{"compound": "PtPd2Ta", "space_group": "P4/mmm", "system": "on the lattice of VPd2Pt", "method": "GGA-PBEsol", "remark": "without LO-TO splitting", "highest-frequency Γ mode without LO–TO splitting [1/cm]": 234}
{"compound": "tetragonal rutile SnO2", "system": "+0.75% biaxial strain in the (100) plane", "measured": "unstrained SnO2 (P42/mnm): highest zone-centre phonon = 781 cm⁻¹ (Raman)", "method": "rigid-ion Morse (force field)", "remark": "without LO-TO splitting", "highest-frequency Γ mode without LO–TO splitting [1/cm]": 850}
{"compound": "Ir7Ti", "space_group": "Fm-3m", "system": "+1% biaxial strain in the (001) plane", "method": "GGA-PBEsol", "remark": "without LO-TO splitting", "highest-frequency Γ mode without LO–TO splitting [1/cm]": 210}
{"compound": "BiAgSr", "space_group": "P-6m2", "method": "HSE06 hybrid DFT", "remark": "without LO-TO splitting", "highest-frequency Γ mode without LO–TO splitting [1/cm]": 139}
{"compound": "InPO4", "space_group": "F-43m", "method": "DFT-LDA", "remark": "without LO-TO splitting", "highest-frequency Γ mode without LO–TO splitting [1/cm]": 1130}
{"compound": "NaAg2ScCl6", "space_group": "R-3", "system": "-1% uniaxial strain along [1-100]", "method": "r2SCAN meta-GGA", "remark": "without LO-TO splitting", "highest-frequency Γ mode without LO–TO splitting [1/cm]": 285}
{"compound": "MoSi2-type Zr2Pd", "space_group": "I4/mmm", "system": "+1.5% shear strain between [110] and [001]", "method": "PET-MAD-S 1.6 (machine-learned potential)", "remark": "without LO-TO splitting", "highest-frequency Γ mode without LO–TO splitting [1/cm]": 209}
{"compound": "Ag2AcBSe3S", "space_group": "P1", "method": "r2SCAN meta-GGA", "remark": "without LO-TO splitting", "highest-frequency Γ mode without LO–TO splitting [1/cm]": 631}